Simulation summary

We ran MACE-MPA-0 (machine-learned potential) on CoAgCu (I4mm) (remark: without LO-TO splitting) and found that its highest Γ-point phonon frequency is 198 cm-1.

When ordered In₀.₆Ga₀.₄As (Cm) is calculated with DFT (PBE) (remark: without LO-TO splitting), the highest Γ-point phonon frequency is 239 cm-1. As measured, In0.6Ga0.4As (alloy, F-43m) has a highest zone-centre phonon of 255 cm⁻¹ (far-infrared reflectivity).

When ordered In₀.₂Ga₀.₄Al₀.₄Sb (R3m) is calculated with DFT (PBEsol) (remark: without LO-TO splitting), the highest Γ-point phonon frequency is 319 cm-1.

We ran DFT (LDA) on CdSn₃O₄ (Amm2) (remark: without LO-TO splitting) and found that its highest Γ-point phonon frequency is 530 cm-1.

When CsSc₃Au₂Te₆ (C2/m) is calculated with DFT (LDA) (remark: without LO-TO splitting), the highest Γ-point phonon frequency is 245 cm-1.

When a two-dimensional (2D) nanosheet of 3R graphite (C) (3 layers thick) is calculated with rev-vdW-DF2 (remark: without LO-TO splitting), the highest Γ-point phonon frequency is 1565 cm-1.

When CdMn₃Te₄ (P3̄m1) is calculated with DFT (PBE) (remark: not the ground state; without LO-TO splitting), the highest Γ-point phonon frequency is 160 cm-1.

When PtPb₄ (Ccce) is calculated with EAM (force field) (remark: doubtful: it relaxed to a cell whose proportions differ from the given one's by over 8%; without LO-TO splitting), the highest Γ-point phonon frequency is 97 cm-1.